With BEEF-vdW, we obtain for Cr₂AlC MAX phase a bulk modulus K of 172 GPa. Measurements on it find a bulk modulus of 165 GPa (powder, synchrotron X-ray diffraction in diamond-anvil cell).

Calculations on wolframite-type MnMoO₄ with PBE+U yield a mean atomic volume of 12.0 Å3/atom. In the lab, MnMoO4 (C2/m) shows a volume of 14.23 Å³/atom (diffraction).

Calculations on Tl-2212 (Tl₂Ba₂CaCu₂O₈) with r2SCAN+rVV10 yield a formation energy per atom of -1.77 eV per atom.

With PBE+D3, we obtain for wolframite-type MnWO₄ (remark: D3 may have made this false; in its own antiferromagnetic order) a net magnetic moment μ of 0.00 μB per atom.

With r2SCAN+rVV10, we obtain for Sr₂(VO)₃(SeO₃)₅ in Pnma a formation energy per atom of -1.88 eV per atom.

Calculations on Heusler Rh2MnGe in Fm-3m with BEEF-vdW, with its ensemble's spread yield a formation energy per atom of -0.47 eV per atom.

With PBE, we obtain for tetragonal Cr₅Si₃ a mean atomic volume of 11.8 Å3/atom. When it is measured, the volume is 12.18 Å³/atom (diffraction).

With vdW-DF3-opt2, we obtain for Ti₃SiC₂ MAX phase a net magnetic moment μ of 0.00 μB per atom.

With optB88-vdW, we obtain for B2 TiNi a formation energy per atom of -0.39 eV per atom. As measured, TiNi (Pm-3m) has a formation enthalpy of -67 kJ/mol (B2).

Calculations on monoclinic WO₂ (r2SCAN-optimized structure) with RPA yield a formation energy per atom of -1.99 eV per atom. Measurements on it find a formation enthalpy of -562.8 kJ/mol.

With vdW-DF-cx, we obtain for Ni₂NbAl in Fm3̄m a net magnetic moment μ of 0.00 μB per atom.

With BEEF-vdW, we obtain for Co2Al5 in P63/mmc a unit cell dimension a of 7.675 Å and a unit-cell edge length c of 7.599 Å. Experiment gives Co2Al5 (P63/mmc) a = 7.656, c = 7.593 Å (D8_11).

Calculations on ilmenite NiTiO₃ with vdW-DF2 yield a Ni spin moment of 1.52 μ_B. Experiment gives NiTiO3 (R-3) an ordered moment of 2.25 μB (ilmenite, for Ni).

Calculations on β-Na₂S₂ with HSE06 yield a theoretical smallest direct band-gap energy Eg,dir of 2.36 eV.

Calculations on scheelite-type CaMoO4 in I41/a with PBE yield a mean atomic volume of 13.5 Å3/atom. In the lab, CaMoO4 (I41/a) shows a volume of 12.99 Å³/atom (298 K, diffraction).

Calculations on scheelite LiYF₄ (r2SCAN-optimized structure) with HSE06 yield a theoretical energy gap of 10.33 eV. Measurements on LiYF4 (I41/a) find a band gap of 10.0 eV (scheelite).